TaNb3N4 (Cm), C substituting for N (next to 6 Nb), 1 in 12 / r2SCAN meta-GGA / density of states within about 0.4 eV of the Fermi energy 0.252 states/eV per atom
SrCaAu₄O₈ (No. 82) / DFT (PBEsol) / electron effective mass m* 2.09 m0
Cu₅AuSn₂ (No. 38), neutral Sn_Cu (site 3 of 3), relative to the pure elements, supercell of 32 atoms / r2SCAN meta-GGA / ΔE_f 1.41 eV
BaSrZnTeO₆ (No. 216) / revTPSS (remark: doubtful: the cell and its end members may not have kept one structure) / enthalpy of mixing ΔH_mix from the Fm-3m end members Ba₂ZnTeO₆ and Sr₂ZnTeO₆ 7.123 meV/atom
MgGeN2 (P3m1), (11-20) surface, 4.8 Å film / HSE06@PBE / computed E_g (direct) 2.027 eV [experiment: MgGeN2 (Pna21): band gap 4.28 eV (film, optical transmittance)]
Al₂TaNbO₈ (No. 30), neutral Al_Nb, relative to the pure elements, supercell of 48 atoms / SevenNet-l3i5 (machine-learned potential) / ΔE_f 3.92 eV
InGaNAs (R3m), neutral As interstitial, 28-atom cell / DFT (PBE) (remark: doubtful) / density of states within about 0.4 eV of the Fermi energy 0.183 states/eV per atom
FeCo₂Pt (No. 47), (1 1 0)-oriented surface, 8.4 Å thick film / DFT (PBEsol) / work function 5.21 eV
PdNi (P-6m2), (11-20) surface, 6.6 Å film / r2SCAN meta-GGA (remark: doubtful: it includes the strain energy of another functional's geometry) / surface energy σ 1.63 J/m²
alpha-SnO (P4/nmm), Ga substituting for Sn, 1 in 16 / r2SCAN+rVV10 / unit cell dimension a 3.758 Å / lattice parameter c 4.709 Å / avg. dopant–NN distance (4 neighbors) 2.142 Å / relative change in volume per atom -2.896 %
LiAg₃O₂ (No. 72), Cd_Li, 1 out of 4 / revPBE / computed largest eigenvalue gap in the neighborhood of the Fermi level 0.428 eV / computed energy of the lowest unoccupied state relative to the highest occupied state 0.000 eV
Nb3W (Fm-3m), (110) surface, 9.2 Å film / PW91 / work function 4.53 eV
SnGeSe₄ (No. 12), two-dimensional (2D) nanosheet, number of layers: 3 / PBE+D3(BJ) / electron affinity 5.56 eV
SrTiTe₃ (No. 194) / r2SCAN meta-GGA / E_f -1.10 eV per atom
BiSb₃SeTe₅ (No. 8) / PBE+D3(BJ) / unit cell dimension a 7.373 Å / lattice parameter b 4.260 Å / lattice parameter c 19.92 Å
MoSeTe (No. 160), two-dimensional (2D) nanosheet, 1-layer-thick film / PBE+D3(BJ) (remark: doubtful) / electron affinity 3.38 eV